copper indium gallium oxide (Cu4In3GaO8) [No. 10], at 3 GPa; MACE-MPA-0 (machine-learned potential); volume per atom 13.3 Å³/atom
HgCdSTe [R3m], -1.5% biaxial strain in the (10-10) plane; PBEsol; lattice parameter along the a axis 4.397 Å; c-axis length 21.14 Å; crystallographic density Dx 6.761 g/cm³; mean distance to the closest neighbouring atom 2.600 Å; distance from tellurium to the closest atom in its first coordination shell 2.745 Å; longest Te–X distance (X = first-shell neighbor) 2.793 Å
indium gallium aluminum sulfide (In2GaAlS6) [No. 146], R3 order with 12% unlike pairs; HSE06+D3(BJ)-ATM; theoretical VBM–CBM gap 1.97 eV
YLaSi2O7 [No. 5]; MACE-MPA-0 (machine-learned potential); E_f -3.38 eV/atom
lead hafnium zirconium oxide (Pb2HfZrO6) [No. 123], at 4 GPa; HSE06@PBE; theoretical direct band gap 3.514 eV
magnesium mercury zinc oxide (MgHg3Zn2O6) [No. 156]; HSE06; theoretical VBM–CBM gap 0.00 eV
monoclinic LiVO3 [C2/c], +3% uniaxial strain along [001]; PBEsol; lattice parameter along the a axis 10.18 Å; cell length b 8.180 Å; c-axis length 6.000 Å; crystallographic density Dx 3.029 g/cm³; mean distance to the closest neighbouring atom 1.738 Å; distance from lithium to the closest atom in its first coordination shell 1.975 Å; vs measured: LiVO3 (C2/c): a = 10.155, b = 8.421, c = 5.881 Å (powder XRD, on the paper's own axes); unstrained LiVO3 (C2/c): density 3.005 g/cm³ (single crystal, Archimedes)
ordered Bi2S1.5Te1.5, isolated sheet, +3% uniaxial strain in its plane, at right angles to a shortest lattice vector; PBE (remark: doubtful); E_vac − E_CBM 4.42 eV
sphalerite zinc telluride; MS2; volume per atom 27.8 Å³/atom; vs measured: volume 28.22 Å³/atom (diffraction)
manganese nickel silicide (Mn3NiSi2) [No. 26]; PBE; volume per atom 11.5 Å³/atom
intermetallic NiW [No. 25]; PBEsol; volume per atom 13.1 Å³/atom
ordered Mg0.5Zn0.5O [No. 115], +0.75% biaxial strain in the (001) plane; PBE; volume per atom 12.3 Å³/atom
GeS (germanium monosulfide), isolated sheet; r2SCAN; theoretical VBM–CBM gap 2.04 eV
calcium cadmium arsenide (CaCd2As2) [No. 164], -1.5% biaxial strain in the (0001) plane; PBEsol+D3; effective mass of electrons 0.05 m_e
alpha-tantalum hemicarbide, at 20 GPa; PET-MAD-S 1.6 (machine-learned potential); volume per atom 12.8 Å³/atom; vs measured: Ta2C (P-3m1) at ambient pressure: volume 13.77 Å³/atom (293 K, diffraction)
cubic CsPbBr3 [Pm-3m]; HSE06; theoretical VBM–CBM gap 2.49 eV